Simulation summary

compound, space group, case, method, remark, result, experimental value
Ag4 Ge1 Pd4, #139, -, r2SCAN meta-GGA, -, density of states within about 0.2 eV of the Fermi level 0.382 states/eV per atom, -
Se1 Ti3, #63, on the lattice of Ti3S, HSE06 hybrid DFT, -, density of states within about 0.2 eV of the Fermi level 0.363 states/eV per atom, -
chromium tetraboride, #71, -, vdW-DF3-opt1, -, density of states within about 0.2 eV of the Fermi level 0.110 states/eV per atom, -
Pd1 Ti1 Zr1, #129, "+1.6% biaxial strain in the (001) plane, other dimensions held", rev-vdW-DF2, -, "density of states within about 0.2 eV of the Fermi level 0.839 states/eV per atom; energy relative to the unstrained cell 7.838 meV/atom; mean in-plane stress, positive in tension 4.437 GPa", -
Cu3 Sn4, #12, on the lattice of Au3Sn4, mTASK, -, density of states within about 0.2 eV of the Fermi level 0.409 states/eV per atom, -
Ag1 Sr2, #139, on the lattice of Ba2Ag, WC, doubtful, density of states within about 0.2 eV of the Fermi level 1.047 states/eV per atom, -
copper germanium selenide, #44, on the lattice of Cu2GeS3, SG4, -, density of states within about 0.2 eV of the Fermi level 0.091 states/eV per atom, -
Al1 Fe1 Mn2, #123, on the lattice of Mn2FeGa, HISS, doubtful: it relaxed to a cell whose proportions differ from the given one's by over 8%, density of states within about 0.2 eV of the Fermi level 0.247 states/eV per atom; spin polarisation near the Fermi level -5.27 %; largest spin moment on one atom 4.249 μB, -
In2 Ni2 Sb1, #164, -, r2SCAN meta-GGA, -, density of states within about 0.2 eV of the Fermi level 0.487 states/eV per atom, -
IrRh3, P-6m2, -, DFT-LDA, -, density of states within about 0.2 eV of the Fermi level 1.478 states/eV per atom; mean Fermi velocity 4.066 10⁵ m/s, -
Cs2 Hg1 I1, #63, -, r2SCAN meta-GGA, doubtful, density of states within about 0.2 eV of the Fermi level 0.408 states/eV per atom, -
IrCu3, P-6m2, -, HISS+SOC, -, density of states within about 0.2 eV of the Fermi level 0.378 states/eV per atom, -
Ba1 Ca1 Sr4, #123, -, DFT (PBEsol), -, density of states within about 0.2 eV of the Fermi level 1.219 states/eV per atom; shear modulus (Hill average) 5.99 GPa; Young's modulus (Hill average) 15.44 GPa; elastic constant C11 13.73 GPa; elastic constant C12 11.94 GPa; elastic constant C13 10.50 GPa, -
Al1 Ta1, #63, -, HSE06 hybrid DFT, -, density of states within about 0.2 eV of the Fermi level 0.306 states/eV per atom, -
Ga1 Li1 Sn1, #69, -, HSE06 hybrid DFT, -, density of states within about 0.2 eV of the Fermi level 0.201 states/eV per atom, -
TaRu2RhAl2, P4mm, -, HSE06 hybrid DFT, -, density of states within about 0.2 eV of the Fermi level 0.211 states/eV per atom, -
Ru1 Ti1, #62, -, HSE06 hybrid DFT, -, density of states within about 0.2 eV of the Fermi level 0.464 states/eV per atom, -
Nb1 W5, #164, -, DFT-LDA, -, density of states within about 0.2 eV of the Fermi level 0.389 states/eV per atom, -
F4 Tl2 V1, #139, -, DFT-LDA, -, density of states within about 0.2 eV of the Fermi level 0.540 states/eV per atom; spin polarisation near the Fermi level 70.63 %; largest spin moment on one atom 2.310 μB, -
Mn2 Sn1, #139, -, DFT (PBEsol), -, density of states within about 0.2 eV of the Fermi level 1.110 states/eV per atom; mean Fermi velocity 2.190 10⁵ m/s; spin polarisation near the Fermi level 40.62 %; shear modulus (Hill average) 45.43 GPa; Young's modulus (Hill average) 122.4 GPa; elastic constant C11 149.5 GPa, -
Fe3 Si2 W1, #123, "+1.5% uniaxial strain along [100], other dimensions held", LDA (VWN), -, density of states within about 0.2 eV of the Fermi level 0.543 states/eV per atom, -
SrAgO2, P4/mmm, +0.8% uniaxial strain along [001], BEEF-vdW, -, "density of states within about 0.2 eV of the Fermi level 0.171 states/eV per atom; mean Fermi velocity 7.668 10⁵ m/s; energy relative to the unstrained cell 0.297 meV/atom; uniaxial stress, positive in tension 0.965 GPa", -
B6 Sc2 Ti1, #191, -, AM05, -, density of states within about 0.2 eV of the Fermi level 0.276 states/eV per atom, -
Hf1 N4 Nb2 Ta1, #156, on the lattice of HfNb2VN4, r2SCAN meta-GGA, -, density of states within about 0.2 eV of the Fermi level 0.183 states/eV per atom, -
La2PtAu, R3m, -, WC, -, density of states within about 0.2 eV of the Fermi level 0.595 states/eV per atom; mean Fermi velocity 3.616 10⁵ m/s, -
L1₂-ordered Pd3Ag, -, "-2.25% biaxial strain in the (001) plane, other dimensions held", HSE06 hybrid DFT, -, "density of states within about 0.2 eV of the Fermi level 0.709 states/eV per atom; energy relative to the unstrained cell 16.36 meV/atom; mean in-plane stress, positive in tension -8.148 GPa", -
Pd2HfGe2, I4/mmm, -, r2SCAN meta-GGA, -, density of states within about 0.2 eV of the Fermi level 0.466 states/eV per atom, -
Ir1 Ru1 W2, #123, -, DFT (PBEsol), -, density of states within about 0.2 eV of the Fermi level 0.761 states/eV per atom; mean Fermi velocity 5.569 10⁵ m/s; shear modulus (Hill average) 171.4 GPa; Young's modulus (Hill average) 441.7 GPa; elastic constant C11 656.0 GPa; elastic constant C12 124.7 GPa, -
SnSiGe2, Fmm2, +1.5% biaxial strain in the (010) plane, r2SCAN meta-GGA, -, "density of states within about 0.2 eV of the Fermi level 0.030 states/eV per atom; energy relative to the unstrained cell 4.090 meV/atom; mean in-plane stress, positive in tension 1.673 GPa", -
Cu3Si, P63/mmc, -, HSE06 hybrid DFT, -, density of states within about 0.2 eV of the Fermi level 0.237 states/eV per atom, -
D03 Fe3Ga, -, at 4 GPa, HISS, -, density of states within about 0.2 eV of the Fermi level 0.279 states/eV per atom; spin polarisation near the Fermi level -27.95 %; largest spin moment on one atom 3.273 μB, Fe3Ga (Fm-3m) at ambient pressure: ordered moment 1.7 μB (for Fe)
Ag2Tl, Cm, -, r2SCAN+D4, -, density of states within about 0.2 eV of the Fermi level 0.376 states/eV per atom, -